Pb4CdSTe4 (R-3m, rhombohedral), (11-20) facet, 6.6 Å film; PET-OMAD-S (machine-learned potential); surface energy σ: 0.45 J/m2
Ni3Al8 (C2/m, monoclinic), neutral nickel vacancy (next to 12 Al), 33-atom cell; MVS; DOS within ~0.4 eV of EF: 0.436 states/eV per atom
Zr4SnC2Se (P-6m2, hexagonal), (11-20) facet, 5.1 Å film; r2SCAN meta-GGA; ⟨dNN⟩: 2.382 Å; slab thickness between the outermost nuclei: 4.298 Å; shortest interatomic distance: 2.177 Å
MgTi2Ga2 (P4/mbm, tetragonal); SevenNet-0 (machine-learned potential); cell volume per atom: 17.3 Å³/atom
LaY2ScIn4 (R-3m, rhombohedral); r2SCAN+SOC; DOS within ~0.2 eV of EF: 0.587 states/eV per atom
DyH2 (Fm-3m); SevenNet-l3i5 (machine-learned potential); cell volume per atom: 11.7 Å³/atom; vs measured: volume = 11.72 Å³/atom (diffraction)
Rh2ZnGe (P4/mmm, tetragonal), (110) facet, 4.2 Å film; HSE06 hybrid DFT; DOS within ~0.2 eV of EF: 0.473 states/eV per atom
EuHg3 (P6_3/mmc, hexagonal), (0001) facet, 5.0 Å film; DFT (PBEsol) (remark: not the ground state); ⟨dNN⟩: 3.119 Å; slab thickness between the outermost nuclei: 2.822 Å; shortest interatomic distance: 3.096 Å
Ti2VS4Te2 (C2/m, monoclinic); PET-OMat-S (machine-learned potential) (remark: doubtful: it includes the strain energy of another functional's geometry); formation energy per atom: -0.96 eV per atom
MnFeGa (I4mm, tetragonal), neutral iron-on-manganese antisite, 27-atom cell; PBEsol+DMFT; largest long-lived d-shell local moment in the paramagnetic state: 0.736 μ_B; max. instantaneous d moment: 2.174 μ_B
Au4CuGa (Cmmm), (010) surface, 10.9 Å film; DFT (PBEsol); vacuum work function: 5.03 eV
Y2TeSe (P4mm), Br substituting for Te, 1 in 8; HSE06 hybrid DFT; DOS within ~0.4 eV of EF: 0.400 states/eV per atom
HfRuGe (Cc, monoclinic), arsenic replacing germanium (next to 3 Hf and 6 Ru), 1 in 12; DFT (PBEsol); substitution energy: -0.09 eV
Sb2SeTe2 (C2/m), sheet, 2 layers; rev-vdW-DF2; E_vac − E_CBM: 4.84 eV
La3As2S (P-3m1); r2SCAN meta-GGA; formation energy per atom: -2.07 eV per atom
Zn4SeTe3 (Pmm2), neutral Te vacancy (site 2 of 2), 32-atom cell, from the pure elements; DFT (PBEsol); formation energy: 2.99 eV